Calculated properties

| Compound | Symmetry | System | experiment | Method | V/N [Å³/atom] |
|---|---|---|---|---|---|
| SnHfS$_{3}$ | Pnma, #62 | uniaxial strain ε = -2% along [010] | unstrained SnHfS3 (Pnma): volume = 23.42 Å³/atom (diffraction) | PBEsol | 22.7 |
| MgMnOS | Cm, #8 | - | - | PBE | 14.0 |
| Ti$_{3}$MoSi$_{3}$Ge | Pm, #6 | ε$_{biax}$ = +1% in the (001) plane | - | PET-MAD-S 1.6 (machine-learned potential) | 15.3 |
| B$_{2}$NSb | P$\bar{6}$m2, #187 | - | - | LDA | 14.4 |
| D03 Fe$_{3}$Ga | Fm$\bar{3}$m, #225 | - | Fe3Ga (Pm-3m): volume = 12.67 Å³/atom (diffraction) | AM05 | 11.3 |
| AuGa2 | Fm-3m | - | volume = 18.57 Å³/atom (diffraction) | r2SCAN+D4 | 18.7 |
| SnGe$_{2}$SiO$_{8}$ | P3, #143 | - | - | MACE-MPA-0 (machine-learned potential) | 19.0 |
| B11 TiAg | P4/nmm | -0.75% uniaxial strain along [100] | unstrained TiAg (P4/mmm): volume = 17.17 Å³/atom (diffraction) | LDA | 16.0 |